DFT-PBE gives the (11-20) surface of wurtzite CuCl [P63mc] (7.4 Å film) an ionization energy of 5.3 eV. HSE06@PBE gives a free-standing 2D crystal of WS₂ (tungsten disulfide) [P6₃/mmc, No. 194] (1L) an ionization energy of 5.9 eV. Experimentally, WS2 (R3m) has an ionisation energy of 5.74 eV (film, 1 layer). DFT-PBE gives α-PbO2-type germania (100) [Pbcn, No. 60] (4.3-Å-thick slab) an ionization energy of 8.1 eV. HSE06@PBE predicts that Pb₂SeTe (110) [P4mm, No. 99] (12.7-Å-thick slab) has an ionization energy of 4.8 eV. HSE06@PBE predicts that the (100) surface of CsAuO [Cmcm] (5.8 Å film) has an ionization energy of 3.4 eV. HSE06@PBE predicts that a free-standing 2D crystal of Sn₄S₃Se [Pm, No. 6] (1L) (remark: doubtful) has an ionization energy of 4.5 eV. DFT-PBE gives zinc blende ZnSe (110) (11.9-Å-thick slab) an ionization energy of 5.6 eV. Experimentally, the (110) surface of ZnSe (F-43m) has an ionisation energy of 6.82 eV ((110) face, photothreshold). HSE06@PBE gives the (10-10) facet of AgCl (silver chloride) [P6₃mc, No. 186] (14.5-Å-thick slab) an ionization energy of 7.5 eV. In the lab, AgCl (Fm-3m) shows an ionisation energy of 6 eV (photoemission threshold).